## BaLi3 (Pmmm)
GGA-PBEsol results
enthalpy of formation: 0.05 eV atom⁻¹

## Sr2Cu2HgO2Se2 (I4/mmm)
MACE-MPA-0 (machine-learned potential) results
remark: without LO-TO splitting
ω_max(Γ): 566 cm-1

## CsCu3S2 (C2/m)
DFT-LDA results
enthalpy of formation: -0.62 eV atom⁻¹

## SiC (Imm2), at 10 GPa
GGA-PBEsol results
volume: 10.4 Å^3/atom
lab value: SiC (R3m) at ambient pressure: volume 10.36 Å³/atom (diffraction)

## VPt (P4/mmm)
TM results
computed energy gap: 0.00 eV

## NbTa2 (Fd-3m)
GGA-PBEsol results
isotropically averaged Drude plasma energy: 3.671 eV
direction-averaged resistivity scaling figure of merit (ρ_0λ): 11.17 10⁻¹⁶ Ω m²
Hill-averaged Poisson ratio: 0.373
longitudinal sound speed in the polycrystalline material: 4.432 km/s
polycrystalline shear wave velocity: 1.992 km/s
elastic-constant Debye temperature T_D: 253.2 K

## Ti2NbSi2 (P4/mbm), -3% uniaxial strain along [110]
HSE12s+SOC results
computed energy gap: 0.00 eV

## Co2ZrGe2 (I4/mmm)
optB88-vdW results
computed energy gap: 0.00 eV